First-principles data

Calculations on Ca₃Au₂Zn₂Sb₄ [P-3m1] (biaxial ε∥ = -2.4%, (0001) plane) with optB88-vdW yield a calculated band gap of 0.0 eV.
With EV93, we obtain for PbCd₄S₅ [I4/mmm] (cell parameters taken from PbCd₄Se₅) a density of states within about 0.2 eV of the Fermi level of 0.040 states/eV per atom.
With r2SCAN, we obtain for ordered Cd₀.₂₅Hg₀.₇₅S [R3m] (+2.4% uniaxial strain parallel to [11-20]) a lattice constant a of 4.176 Å, a lattice constant c of 40.77 Å, a density of 6.694 g/cm³, a mean distance to the nearest neighbour of 2.567 Å, a shortest distance from S to its first shell of neighbours of 2.554 Å and a longest distance from S to its first shell of neighbours of 2.579 Å.
With SCAN+rVV10, we obtain for MnGe₄S₅ [I4] (↑↓↑↓ spin stacking of (101) planes) a net moment of 0.0 μB/atom.
With PBEsol, we obtain for NaAg₃HfTe₄ [P-43m] a mean electron mass of 0.60 m_e.
With MS-B86bl, we obtain for Sc₃RuIr₂Ga₃ [P-62m] (cell parameters taken from Sc₃RuCo₂Ga₃) (remark: doubtful) a density of states within about 0.2 eV of the Fermi level of 0.735 states/eV per atom.
Calculations on NbNi₅ [F-43m] (at 1.5 GPa) with PBEsol yield a volume of 11 Å³/atom.
Calculations on Fe₃Co₂ [P-3m1] with PBEsol yield a net moment of 2.3 μB/atom.
Calculations on Y₂Si₂Se₇ [C2/m] with HSE03 yield a calculated smallest direct gap of 1.682 eV.
Calculations on C16H4F10N4 [P-1] (at 1 GPa) with rVV10 (remark: doubtful) yield a hole mass (harmonic mean over directions) of 2.468 m_e.
Calculations on Ni₃Cu [Pmmn] with LDA yield a density of states within about 0.4 eV of the Fermi level of 1.536 states/eV per atom, a spin polarisation near the Fermi level of -48.96 % and a largest spin moment on one atom of 0.475 μB.
Calculations on ordered TaPtSe₂.₅Te₁.₅ [P3m1] with rVV10+SOC yield a calculated band gap of 0.0 eV.
Calculations on BaMg₅Ni₂ [Immm] with MACE-MPA-0 (machine-learned potential) yield a shear modulus (Hill average) of 20.71 GPa, a Young's modulus (Hill average) of 51.91 GPa, a Poisson's ratio (Hill average) of 0.253, a longitudinal speed of sound in a polycrystal of 4.302 km/s, a transverse speed of sound in a polycrystal of 2.473 km/s and an elastic Debye temperature of 287.3 K.
Calculations on C₆H₈N₂O₂ [P2₁/c] (biaxial ε∥ = +2.4%, (001) plane) with HSE06+D3(BJ) yield a mean electron mass of 2.72 m_e.
Calculations on Sr₂MgAg₄Ga₃ [P-4m2] with PET-OMAD-S (machine-learned potential) yield an energy of formation of -0.3 eV/atom.
With PET-MAD-S 1.6 (machine-learned potential), we obtain for AuAg₄ [I4/mmm] a shear modulus (Hill average) of 28.54 GPa, a Young's modulus (Hill average) of 77.52 GPa, an elastic constant C11 of 135.5 GPa, an elastic constant C12 of 58.52 GPa, an elastic constant C13 of 79.85 GPa and an elastic constant C33 of 112.2 GPa.
Experiment gives Sb2O3 (Fd-3m) at ambient pressure an optical gap of 4.0 eV (roughly, for indirect transitions, at an unstated temperature, by optical measurements). Calculations on Sb2O3 [P21/m] (at 2 GPa) with HSE06+D3(BJ) yield a calculated band gap of 3.6 eV.
Calculations on K2Na2PoSe [P4/nmm] with r2SCAN yield a volume of 33 Å³/atom.
Calculations on Sc₂In₃AlN₆ [P3m1] with SevenNet-l3i5 (machine-learned potential) yield a bulk modulus of 191 GPa.
Experiment gives unstrained VCo3 (P63/mmc) a = 5.032, c = 12.27 Å (diffraction). With r2SCAN, we obtain for VCo3 [P63/mmc] (-3% biaxial strain in the (0001) plane) a lattice constant a of 4.776 Å, a lattice constant c of 12.18 Å, a density of 9.431 g/cm³, a mean distance to the nearest neighbour of 2.370 Å, a shortest distance from V to its first shell of neighbours of 2.388 Å and a longest distance from V to its first shell of neighbours of 2.499 Å.
Calculations on CuMoF₆ [R-3] with HSE06 (remark: doubtful) yield a largest spin moment on one atom of 1.640 μB.
With r2SCAN, we obtain for Ga₂NP [Pmn2₁] an elastic Debye temperature of 506.8 K.
Calculations on V₉Cr₄ [R-3m] with PBEsol (remark: without LO-TO splitting) yield a top optical phonon of 436 cm-1.
Calculations on Sc₆AsP₂Sb₃ [C2/m] (biaxial ε∥ = -1%, (010) plane) with HSE06 yield a calculated band gap of 0.0 eV.
Calculations on Sc2Al3BN6 [R3] (on the lattice of Ga2Al3BN6) with r2SCAN yield a calculated band gap of 3.6 eV.
Calculations on Nb2GaC MAX phase [P63/mmc] (+1% uniaxial strain along [0001], other dimensions held) with r2SCAN yield a density of states within about 0.2 eV of the Fermi level of 0.419 states/eV per atom, an energy relative to the unstrained cell of 1.311 meV/atom and a uniaxial stress, positive in tension of 2.889 GPa.
Calculations on MgBeZn2Se4 [I-42m] with HSE06 yield a mean electron mass of 0.17 m_e.
With PET-OMat-S (machine-learned potential), we obtain for ordered Hf₀.₆Zr₀.₄O₂ [R-3m] (remark: without LO-TO splitting) a top optical phonon of 627 cm-1.
Calculations on ordered Hg₀.₂₅Zn₀.₇₅Se₀.₂₅Te₀.₇₅ [Amm2] with PET-OMat-S (machine-learned potential) yield an energy of formation of -0.4 eV/atom.
Calculations on K2SiH6 [Fm-3m] with HSE06 yield an energy of formation of -0.2 eV/atom.
With GLLB-SC, we obtain for ZnAl2O4 spinel [Fd-3m] (+3.6% biaxial strain in the (111) plane) a mean electron mass of 0.38 m_e.
Calculations on K₃SbO₄ [P-43n] with HSE06+BSE yield a binding energy of the lowest direct exciton of 1.860 eV, an energy of the lowest bright exciton of 3.338 eV and a refractive index at 589 nm with excitons of 1.753.